Simulation summary

| formula | space group | case | experimental value | method | remark | result |
|---|---|---|---|---|---|---|
| GeSiC2 | R3m | - | - | PBEsol | - | unit cell dimension a 3.155 angstrom; lattice parameter c 16.18 angstrom; crystal density 4.454 g/cc; mean NN distance 1.765 angstrom; minimum distance between any two atoms 1.578 angstrom |
| rock-salt TiN | - | - | - | rev-vdW-DF2 | - | electronic DOS in a window of about ±0.2 eV centered on the Fermi energy 0.421 states/eV per atom; average Fermi velocity 7.048 10⁵ m/s |
| orthorhombic In2PAs | Pmn2_1, No. 31 | substitutional Sb impurity at the As site, 1 in 8 | - | r2SCAN | - | energy of substitution 0.53 eV |
| orthorhombic InAlN2 | Pmn2_1, No. 31 | (010) facet, 11.8 Å film | - | SevenNet-0 (machine-learned potential) | - | surface energy γ 2.71 J m⁻² |
| trigonal Ta3NbS7Se | P3m1, No. 156 | substitutional I impurity at the Se site, 1 in 4 | - | PBE+D3(BJ) | - | energy of substitution -0.05 eV |
| Au2InGa2 | - | (0001) film, about 13 Å thick (on the ordered crystal's own axes) | - | r2SCAN | - | work function Φ 4.22 eV |
| tetragonal Bi2O2Se | I4/mmm, No. 139 | (101) facet, 11.1 Å film | Bi2O2Se (I4/mmm): ionisation energy = 5.1 eV (n-type, valence band level) | optB88-vdW | - | ionisation energy 4.70 eV |
| A15 Cr3Si | - | - | - | PBEsol | - | electronic DOS in a window of about ±0.4 eV centered on the Fermi energy 0.675 states/eV per atom |
| GeSiO4 | P21/c | (010) surface, 6.6 Å film | - | PBEsol | - | ionisation energy 8.40 eV |
| Hf2Se3Te | Cm | sheet, 1 layer | - | PBE+D3(BJ) | - | cleavage energy 0.43 J m⁻² |
| rhombohedral LiAgTaNbO6 | R3, No. 146 | - | - | r2SCAN | - | Debye temperature from elastic constants 408.6 K |
| rhombohedral Li3Ga2 | R-3m, No. 166 | (0001) facet, 4.6 Å film | - | MS2 | doubtful: it includes the strain energy of another functional's geometry | surface energy γ 0.79 J m⁻² |
| Cd6ZnHg3Se2Te8 | C2 | - | - | SevenNet-0 (machine-learned potential) | - | isotropic shear modulus μ (Hill approximation) 10.32 GPa; isotropic Young's modulus in the Voigt–Reuss–Hill (VRH) scheme 28.27 GPa; largest normal-mode wavenumber at the simulation cell's Brillouin-zone center 159.5 1/cm; formation energy referenced to the I-4m2 phases of Cd3Hg2SeTe4 and Cd3Zn2SeTe4 0.489 meV atom⁻¹; Poisson's ratio (Voigt–Reuss–Hill average) 0.370; polycrystalline longitudinal elastic wave velocity vl 2.869 km s⁻¹ |
| tetragonal GeSe2 | I-42d, No. 122 | - | - | PET-MAD-S 1.6 (machine-learned potential) | - | volume 28.0 Å3/atom |
| orthorhombic CrB4 | Immm, No. 71 | (110) facet, 7.3 Å film | - | MACE-MPA-0 (machine-learned potential) | - | surface energy γ 2.37 J m⁻² |
| monoclinic Na4TiSnO6 | C2, No. 5 | - | - | WC | doubtful: it includes the strain energy of another functional's geometry | formation energy per atom -2.14 eV per atom |
| CoSb3 | Im-3 | neutral Sb vacancy, 32-atom cell, Sb-rich | - | PBEsol | doubtful: it includes the strain energy of another functional's geometry | ΔEf 3.45 eV |
| monoclinic ZrMo2S6 | Cm, No. 8 | 2D sheet, 1 layer | - | PBE | - | work function Φ 6.03 eV |
| SiO2 | - | (100) surface slab, about 10 Å thick, with S for the outermost O | - | PBEsol | - | EA 3.81 eV |
| trigonal Ga6P2NAs3 | P31m, No. 157 | - | - | GFN1-xTB (tight binding) | - | volume 21.3 Å3/atom |
| tetragonal HfZr3O8 | I-42m, No. 121 | neutral Zr vacancy defect (site 1 of 2), 24-atom cell | - | PBE | doubtful | net spin magnetisation per cell 4 μB; largest atomic spin magnetic moment 0.630 μB |
| monoclinic Bi3SbSe2Te4 | Cm, No. 8 | (010) facet, 8.6 Å film | - | PBEsol | - | surface energy γ 0.42 J m⁻² |
| tetragonal Pb3O4 | - | - | volume = 18.20 Å³/atom (293 K, diffraction) | MACE-MPA-0 (machine-learned potential) | - | volume 19.7 Å3/atom |
| tetragonal YRu2Si2 | I4/mmm, No. 139 | substitutional Ca impurity at the Y site, 1 in 5 | - | r2SCAN | - | energy of substitution 1.09 eV |
| ZrMoTe4 | P21/m | - | - | rVV10 | - | unit cell dimension a 6.623 angstrom; b-axis length 3.746 angstrom; lattice parameter c 14.10 angstrom; crystal density 6.707 g/cc; mean NN distance 2.845 angstrom; lattice parameter β (conventional cell) 99.08 ° |
| trigonal Sb2S3 | P-3m1, No. 164 | 2D sheet, 2 layers | - | PBE+D3(BJ) | - | EA 5.10 eV |
| rock-salt NaBr | - | (001) facet, 11.9 Å film | NaBr (Fm-3m): electron affinity = 0.4 eV (experimental parameter quoted from the review by Poole et al.) | LDA | - | EA 2.58 eV |
| tetragonal TaTe4 | P4/mcc, No. 124 | (100) facet, 13.2 Å film | - | PBE | - | surface energy γ 0.10 J m⁻² |
| monoclinic Hf2TiS6 | C2/m, No. 12 | - | - | PBE+D3(BJ) | - | volume 20.5 Å3/atom |
| tetragonal YSc2InN4 | I-4m2, No. 119 | - | - | PET-MAD-S 1.6 (machine-learned potential) | - | lowest zone-center optical phonon frequency (negative if imaginary) 149.3 1/cm |
| orthorhombic PdPtSn8 | C222, No. 21 | (100) facet, 6.4 Å film | - | r2SCAN | doubtful: it includes the strain energy of another functional's geometry | surface energy γ 0.50 J m⁻² |
| tetragonal SrSbSe2F | P4/nmm, No. 129 | - | - | LDA | doubtful: it includes the strain energy of another functional's geometry | formation energy per atom -1.81 eV per atom |